Simulation summary

Task: estimate the PBEsol result for Mg2RhAu (Fm-3m).
Answer: density of states within about 0.4 eV of the Fermi level 0.388 states/eV per atom

Task: estimate the PBEsol result for the corundum-type gallia (0001) surface (6.7 Å film).
Answer: computed band gap 3.1 eV
When bulk Ga2O3 (α, corundum, R-3c) is measured, the band gap is 5.1 eV.

Task: estimate the HSE06 result for the Te_Nb defect in fergusonite yttrium niobate (C2/c) (1 in 8).
Answer: computed widest gap near the Fermi level 2.230 eV, computed gap between filled and empty levels 1.509 eV, net spin moment of the cell 1 μB and largest spin moment on one atom 0.201 μB
When undoped YNbO4 (C2/c) is measured, the band gap is 4.4 eV (transmittance).

Q: What does r2SCAN give for the Si_P defect in TaCsP₂O₈ (C2/m) (1 in 6)?
A: The computed widest gap near the Fermi level is 3.312 eV and the computed gap between filled and empty levels is 0.756 eV.